formula; space group; system; measured; theory; result
ordered RuGe₀.₂₅Si₀.₇₅; No. 146; (0001) in-plane biaxial strain of -3%; -; r²SCAN; "lattice constant a 6.484 angstrom; c 8.466 angstrom; theoretical density 9.068 g/cc; nearest-neighbor distance averaged over all atoms 2.374 angstrom; shortest Ge–neighbor distance in the first coordination shell 2.466 angstrom; first-shell Ge bond distance (max.) 2.936 angstrom"
pyrite-type tin dioxide; -; at p = 6 GPa; SnO2 (tetragonal, P42/mnm) at ambient pressure: density = 7 g/cm³; GGA-PBE; "lattice constant a 5.108 angstrom; theoretical density 7.512 g/cc; nearest-neighbor distance averaged over all atoms 2.086 angstrom; shortest O–neighbor distance in the first coordination shell 2.086 angstrom; first-shell O bond distance (max.) 2.086 angstrom; volumetric strain -2.829 %"
Si₂TaV; No. 47; -; -; DFT-LDA; "lattice constant a 3.353 angstrom; b-axis length 3.767 angstrom; c 4.388 angstrom; theoretical density 8.632 g/cc; nearest-neighbor distance averaged over all atoms 2.521 angstrom; shortest V–neighbor distance in the first coordination shell 2.521 angstrom"
Ni3Zn3CrO8; C2/m; -; -; PBE+U; "lattice constant a 10.40 angstrom; b-axis length 6.046 angstrom; c 5.998 angstrom; lattice parameter β (conventional cell) 124.7 °"
molybdenum antimonide; No. 229; -; a = 9.551 Å (cubic Ir3Ge7-type, powder X-ray diffraction); r²SCAN; "lattice constant a 9.620 angstrom; theoretical density 8.507 g/cc; nearest-neighbor distance averaged over all atoms 2.811 angstrom; shortest Sb–neighbor distance in the first coordination shell 2.796 angstrom; first-shell Sb bond distance (max.) 3.094 angstrom"
ordered Ga₀.₇₅Al₀.₂₅Sb; No. 8; (001) in-plane biaxial strain of +2.4%; -; GGA-PBEsol; "lattice constant a 14.71 angstrom; b-axis length 4.439 angstrom; c 7.396 angstrom; theoretical density 5.070 g/cc; nearest-neighbor distance averaged over all atoms 2.667 angstrom; shortest Sb–neighbor distance in the first coordination shell 2.660 angstrom"
Cr6Co7Ga16; Fm-3m; -; -; GGA-PBE; lattice constant a 11.70 angstrom
CoGa₃Nd₈; No. 186; -; -; GGA-PBE; "lattice constant a 10.44 angstrom; c 7.090 angstrom"
N₅Sc₃Y₂; No. 12; (001) in-plane biaxial strain of +1.5%; -; GGA-PBE; "lattice constant a 11.13 angstrom; b-axis length 3.347 angstrom; c 8.084 angstrom; theoretical density 4.873 g/cc; nearest-neighbor distance averaged over all atoms 2.281 angstrom; shortest Sc–neighbor distance in the first coordination shell 2.251 angstrom"
AlB2As3; P-6m2; at 2 GPa; -; PBE+D3(BJ); "lattice constant a 3.366 angstrom; c 20.59 angstrom; theoretical density 4.494 g/cc; nearest-neighbor distance averaged over all atoms 2.084 angstrom; shortest As–neighbor distance in the first coordination shell 1.943 angstrom; first-shell As bond distance (max.) 2.491 angstrom"
sodium disilicate; No. 37; (001) in-plane biaxial strain of -0.5%; unstrained Na2Si2O5 (low-temperature form, P21/c): density = 2.57 g/cm³; r²SCAN; "lattice constant a 6.367 angstrom; b-axis length 15.48 angstrom; c 4.958 angstrom; theoretical density 2.475 g/cc; nearest-neighbor distance averaged over all atoms 1.755 angstrom; shortest O–neighbor distance in the first coordination shell 1.584 angstrom"
ordered NbAs₀.₅P₀.₅; No. 7; uniaxial strain ε = +1% along [010]; -; GGA-PBE; "lattice constant a 4.822 angstrom; b-axis length 4.868 angstrom; c 6.246 angstrom; theoretical density 7.161 g/cc; nearest-neighbor distance averaged over all atoms 2.566 angstrom; shortest P–neighbor distance in the first coordination shell 2.558 angstrom"
S₅TaV; No. 107; -; -; GGA-PBEsol; "lattice constant a 6.259 angstrom; c 11.09 angstrom; theoretical density 2.998 g/cc; nearest-neighbor distance averaged over all atoms 2.215 angstrom; shortest V–neighbor distance in the first coordination shell 2.165 angstrom; first-shell V bond distance (max.) 2.231 angstrom"
CrN₄NbW₂; No. 156; (0001) in-plane biaxial strain of -1%; -; r²SCAN; "lattice constant a 2.812 angstrom; c 22.57 angstrom; theoretical density 12.22 g/cc; nearest-neighbor distance averaged over all atoms 2.120 angstrom; shortest Cr–neighbor distance in the first coordination shell 2.042 angstrom; first-shell Cr bond distance (max.) 2.092 angstrom"
CuFeO₄Pt₂; No. 12; (010) in-plane biaxial strain of +1.5%; -; GGA-PBE; "lattice constant a 12.46 angstrom; b-axis length 2.784 angstrom; c 5.320 angstrom; theoretical density 10.47 g/cc; nearest-neighbor distance averaged over all atoms 1.960 angstrom; shortest Fe–neighbor distance in the first coordination shell 1.916 angstrom"
tetragonal PTO; -; at p = 2.5 GPa; "PbTiO3 (macedonite, tetragonal, P4mm) at ambient pressure: density = 7.82 g/cm³ (natural mineral); PbTiO3 (tetragonal perovskite, P4mm) at ambient pressure: a = 3.896, c = 4.144 Å (298 K)"; GGA-PBEsol; "lattice constant a 3.881 angstrom; c 4.042 angstrom; theoretical density 8.267 g/cc; nearest-neighbor distance averaged over all atoms 2.009 angstrom; shortest Pb–neighbor distance in the first coordination shell 2.533 angstrom; first-shell Pb bond distance (max.) 2.766 angstrom"
O₆RuSr₂Ti; No. 87; (001) in-plane biaxial strain of +1%; -; GGA-PBE; "lattice constant a 5.629 angstrom; c 7.864 angstrom; theoretical density 5.600 g/cc; nearest-neighbor distance averaged over all atoms 2.119 angstrom; shortest O–neighbor distance in the first coordination shell 1.952 angstrom; first-shell O bond distance (max.) 2.003 angstrom"
ordered Ge₀.₆₂₅Si₀.₃₇₅; No. 156; uniaxial strain ε = -2.4% along [0001]; -; GGA-PBEsol; "lattice constant a 3.961 angstrom; c 12.62 angstrom; theoretical density 4.331 g/cc; nearest-neighbor distance averaged over all atoms 2.387 angstrom; shortest Ge–neighbor distance in the first coordination shell 2.366 angstrom; first-shell Ge bond distance (max.) 2.441 angstrom"
Ag₂O₈PtV₃; No. 36; -; -; PBE+U; "lattice constant a 6.143 angstrom; b-axis length 10.87 angstrom; c 10.05 angstrom"
ordered W₀.₂Mo₀.₈; No. 139; -; -; GGA-PBE; "lattice constant a 2.649 angstrom; c 23.15 angstrom; theoretical density 11.60 g/cc; nearest-neighbor distance averaged over all atoms 2.649 angstrom"
BaO₉Sr₂Ti₃; No. 164; -; -; GGA-PBEsol; "lattice constant a 5.548 angstrom; c 6.789 angstrom; theoretical density 5.506 g/cc; nearest-neighbor distance averaged over all atoms 2.118 angstrom; shortest O–neighbor distance in the first coordination shell 1.959 angstrom; first-shell O bond distance (max.) 1.966 angstrom"
Cd₅Cu₂; No. 194; uniaxial strain ε = -0.75% along [0001]; -; GGA-PBE; "lattice constant a 8.382 angstrom; c 8.755 angstrom; theoretical density 8.593 g/cc; nearest-neighbor distance averaged over all atoms 2.692 angstrom; shortest Cu–neighbor distance in the first coordination shell 2.628 angstrom; first-shell Cu bond distance (max.) 3.145 angstrom"
AgCl₃K₂; No. 164; -; -; GGA-PBEsol; "lattice constant a 4.225 angstrom; c 10.15 angstrom; theoretical density 3.094 g/cc; nearest-neighbor distance averaged over all atoms 2.926 angstrom"
IrMoRu₅W; No. 38; -; -; r²SCAN; "lattice constant a 4.346 angstrom; b-axis length 5.482 angstrom; c 9.486 angstrom; theoretical density 14.36 g/cc; nearest-neighbor distance averaged over all atoms 2.681 angstrom; shortest W–neighbor distance in the first coordination shell 2.685 angstrom"